formula; space group; system; theory; remark; result; experiment
Zn₂Hg₄S₃Te₃; P3m1, #156; -; Stillinger-Weber (force field); -; lowest zone-centre optic mode frequency (negative when imaginary) 21.75 cm⁻¹; -
Mg₃F₂Br₄; I4/mmm, #139; +2.4% biaxial strain in the (001) plane; HSE06@PBE; -; calculated minimum vertical band gap 4.407 eV; -
MgGeO₂; C2/m, #12; -; MACE-MPA-0 (machine-learned potential); doubtful: it includes the strain energy of another functional's geometry; formation energy per atom -1.79 eV per atom; -
SrHf5; P2/m; +2.25% uniaxial strain along [010], other dimensions held; DFT (LDA); -; density of states within about 0.2 eV of the Fermi energy 1.262 states/eV per atom; -
CdGe2HfO5; P3m1; -; rVV10; -; "density 6.307 g/cc; average nearest-neighbour interatomic distance 2.122 Å; unit-cell edge length a 3.348 Å; c 14.00 Å; avg. NN distance at the Cd site (3 neighbors) 2.101 Å"; -
SnGe₄STe₄; R3m, #160; +2.4% biaxial strain in the (0001) plane; rev-vdW-DF2; -; "strain energy 7.908 meV/atom; mean biaxial stress (tension positive) 1.934 GPa"; -
In₆P₅As; P3m1, #156; -; PET-MAD-S 1.6 (machine-learned potential); -; "Voigt–Reuss–Hill shear modulus 28.71 GPa; Young's modulus (Voigt–Reuss–Hill average) 74.81 GPa; elastic stiffness constant C11 108.0 GPa; elastic stiffness constant C12 44.19 GPa; elastic stiffness constant C13 36.98 GPa; elastic stiffness constant C33 117.1 GPa"; -
Al₂PSb; R3m, #160; at 2 GPa; DFT-PBEsol; -; "unit-cell edge length a 4.066 Å; c 20.06 Å; density 3.586 g/cc; average nearest-neighbour interatomic distance 2.428 Å"; -
GaAlN₂; P3m1, #156; -2.4% biaxial strain in the (10-10) plane; DFT-PBE; -; atomic volume 10.9 Å^3/atom; -
MgCdZn₂Te₄; Cm, #8; -; PBE0@PBE; -; calculated minimum vertical band gap 2.591 eV; -
In₆N₅P; P3m1, #156; +0.8% biaxial strain in the (0001) plane; GFN1-xTB (tight binding); -; "strain energy 0.825 meV/atom; mean biaxial stress (tension positive) 0.913 GPa"; -
InGa₃AlP₅; Cm, #8; on the lattice of InGa3AlAs5; r2SCAN+rVV10; -; harmonic average of the effective mass of holes over crystal directions 0.188 m_0; -
GaAlAsSb; R3m, #160; +6.75% shear strain between [0001] and [1-100]; DFT (r2SCAN); -; "strain energy 11.79 meV/atom; σ_shear 2.100 GPa"; -
GaInO3; R32; +1.5% uniaxial strain along [0001]; DFT (r2SCAN); -; "unit-cell edge length a 5.261 Å; c 14.14 Å; density 6.835 g/cc; average nearest-neighbour interatomic distance 2.035 Å; shortest In–X distance (X in the first shell) 2.093 Å; maximum first-shell bond length around indium 2.278 Å"; -
Ga₄Te; P-42₁c, #114; -; DFT (r2SCAN); -; density of states within about 0.2 eV of the Fermi energy 0.417 states/eV per atom; -
Y₂Sc₂GaN₅; R3m, #160; -; SevenNet-l3i5 (machine-learned potential); -; "Voigt–Reuss–Hill shear modulus 90.99 GPa; Young's modulus (Voigt–Reuss–Hill average) 234.6 GPa; elastic stiffness constant C11 312.4 GPa; elastic stiffness constant C12 133.9 GPa; elastic stiffness constant C13 107.3 GPa; elastic stiffness constant C33 345.4 GPa"; -
HfW2CN2; P3m1; at 12 GPa; revTPSS; -; density of states within about 0.2 eV of the Fermi energy 0.405 states/eV per atom; -
ScAlO3; I4/mcm; -; DFT-PBEsol; doubtful: it includes the strain energy of another functional's geometry; formation energy per atom -3.15 eV per atom; -
HfVNi₂; P4/mmm, #123; -; DFT-PBE; -; "total density of states (TDOS) at E_F 1.389 states/eV per atom; mean Fermi speed 2.479 10⁵ m/s"; -
PbSiCl₆; P312, #149; +2.25% shear strain between [11-20] and [0001]; DFT (r2SCAN); doubtful; harmonic average of the effective mass of holes over crystal directions 2.761 m_0; -
PbBaZr₂O₆; P4/mmm, #123; -2% uniaxial strain along [100]; DFT (r2SCAN); -; "c 8.401 Å; density 7.140 g/cc; average nearest-neighbour interatomic distance 2.246 Å; shortest Zr–X distance (X in the first shell) 2.051 Å; maximum first-shell bond length around zirconium 2.121 Å; avg. transverse strain ε_T 0.462 %"; -
ZrSSe; P3m1; -; LDA (VWN); -; calculated energy gap 0.31 eV; ZrSSe (alloy, P-3m1): band gap 1.32 eV (optical absorption)
Al₂NP; R3m, #160; -; DFT (LDA); without LO-TO splitting; highest-frequency Γ mode without LO–TO splitting 651 cm⁻¹; -
Pb₂Zn₂S₃Te; P3m1, #156; -; DFT-PBE; -; atomic volume 29.0 Å^3/atom; -
BiNbO₄; Cmmm, #65; -; DFT-PBEsol; -; electron band mass 0.52 m_0; -
AlGaSb2; P-4m2; -; PBE+D3(BJ); -; calculated minimum vertical band gap 0.566 eV; -
TiSnSe₄; -; two-dimensional (2D) nanosheet; DFT-PBE; doubtful; density of states within about 0.2 eV of the Fermi energy 0.226 states/eV per atom; -
BiNb₂SbS₄; P-3m1, #164; +0.5% biaxial strain in the (0001) plane; PET-OMat-S (machine-learned potential); -; "strain energy 0.694 meV/atom; mean biaxial stress (tension positive) 1.019 GPa"; -
CeNO₄; Cmcm, #63; +3% uniaxial strain along [100]; DFT-PBE; -; "highest spin moment of any atom 0.566 Bohr magnetons; strain energy 2.027 meV/atom; applied uniaxial stress (σ > 0 for tension) 1.425 GPa"; -
Ge; Ia-3; -2% biaxial strain in the (111) plane; rev-vdW-DF2; -; "density of states within about 0.2 eV of the Fermi energy 0.210 states/eV per atom; strain energy 6.544 meV/atom; mean biaxial stress (tension positive) -2.382 GPa"; -
Fe₃NiP; Pm-3m, #221; -; DFT-PBEsol; -; atomic volume 13.5 Å^3/atom; -
YAlN2; P3m1; -; PET-OMat-S (machine-learned potential); -; formation energy per atom -1.27 eV per atom; -